First-principles data

Crystal  Space group  Case  Method  Remark  Electron affinity [eV]  experimental value
hexagonal Ba2 C1 Li2 S1  #187  (11-20)-oriented surface, 6.2 Å thick film  r2SCAN meta-GGA  -  2.04  -
Mo1 Se1 Te1  -  two-dimensional (2D) nanosheet  PW91  doubtful  4.32  -
cubic Br1 H4 N1  #215  (110)-oriented surface, 8.4 Å thick film  PBE+D3(BJ)  -  1.83  -
trigonal MgSnN$_{2}$ (magnesium tin nitride)  #156  (11-20)-oriented surface, 6.9 Å thick film  HSE03  -  4.61  -
zincite (zinc(II) oxide)  -  (10-10)-oriented surface, 8.5 Å thick film  DFT (PBE)  -  4.77  electron affinity = 4.6 eV ((10-10) face)
orthorhombic MgSiN2  Pna21  (010) surface, 16.2 Å film  PBE+D3(BJ)  -  2.61  -
monoclinic As1 Ga2 N1  #8  (010)-oriented surface, 16.0 Å thick film  DFT (PBE)  -  4.05  -
rhombohedral Ga1 In1 O3  #148  (0001)-oriented surface, 9.4 Å thick film  DFT (PBEsol)  -  4.51  -
monoclinic Cl4 Pd1 Pt1  #7  two-dimensional (2D) nanosheet, 2 monolayers  HSE06@PBE  -  4.95  -
orthorhombic C1 Cs1 N1  #38  (010)-oriented surface, 8.6 Å thick film  DFT-LDA  -  1.57  -
trigonal Al2 N1 P1  #156  (11-20)-oriented surface, 10.5 Å thick film  BLYP  -  3.69  -
Ga2AsSb  P3m1  (11-20) surface, 8.4 Å film  DFT (PBE)  -  3.84  -
In3AlGa2S3Se3  -  sheet  DFT (PBEsol)  doubtful  3.80  -
hexagonal gadolinium(III) oxide  #164  (0001)-oriented surface, 5.8 Å thick film  DFT (PBEsol)  -  2.92  Gd2O3 (Ia-3): electron affinity = 2.5 eV
lonsdaleite germanium  -  (10-10)-oriented surface, hydrogen-terminated film, 10.4 Å thick  DFT (PBEsol)  -  3.64  -
monoclinic Bi1 S3 Sb1  #8  two-dimensional (2D) nanosheet, 3 monolayers  r2SCAN+rVV10  doubtful  5.44  -
trigonal ordered Sn$_{0.75}$Ge$_{0.25}$Se$_{2}$  #164  two-dimensional (2D) nanosheet, 2 monolayers  PBE+D3(BJ)  -  5.55  -
Mo4Se7S  R3m  sheet, 1 layer  r2SCAN+D3(BJ)  doubtful  3.94  -
tetragonal Na1 P1 Zn1  #129  (100)-oriented surface, 10.0 Å thick film  PBE+D3(BJ)  -  3.16  -
LiOH (lithium hydroxide)  -  neutral missing hydrogen atom in a sheet, supercell of 24 atoms  r2SCAN meta-GGA  doubtful  3.75  -
In3Al2PAs4  R3m  (11-20) surface, 6.3 Å film  DFT (PBEsol)  -  4.60  -
cuprite dicopper oxide  -  (111)-oriented surface, 4.9 Å thick film  PBE+U  -  4.39  Cu2O (cuprite, Pn-3m): electron affinity = 3.2 eV
6H-ZnS  P63mc  (10-10) surface, 11.1 Å film  HSE06@PBE  -  3.91  ZnS (phase not stated): electron affinity = 3.82 eV (300 K)
orthorhombic ordered W$_{0.5}$Mo$_{0.5}$Te$_{2}$  #51  two-dimensional (2D) nanosheet, thickness 1 layer  r2SCAN meta-GGA  -  3.70  -
tetragonal ordered Ge$_{0.5}$Si$_{0.5}$O$_{2}$  #113  (100)-oriented surface, 6.5 Å thick film  HSE06@PBE  -  4.98  -
InSb  -  (110) film, about 9 Å thick  r2SCAN meta-GGA  -  3.77  -
orthorhombic ordered W$_{0.5}$Mo$_{0.5}$Se$_{2}$  #59  two-dimensional (2D) nanosheet, thickness 1 layer  HSE06+D3(BJ)-ATM  -  3.52  -
γ-indium monoselenide  #160  two-dimensional (2D) nanosheet, 2 monolayers  r2SCAN+D3(BJ)  -  4.48  InSe (layered, R3m): electron affinity = 4.45 eV (few layers)
β-silicon nitride  #176  (0001)-oriented surface, 7.2 Å thick film  LAK  -  3.46  Si3N4 (amorphous): electron affinity = 2.1 eV
zinc-blende mercuric selenide  #216  (110)-oriented surface, 10.9 Å thick film  DFT (PBEsol)  -  4.94  -
Bi1 S3 Sb3 Te3  -  two-dimensional (2D) nanosheet  DFT-LDA  doubtful  4.99  -
orthorhombic Cd2 Hg1 S1 Te2  #44  (010)-oriented surface, 8.9 Å thick film  r2SCAN meta-GGA  -  4.16  -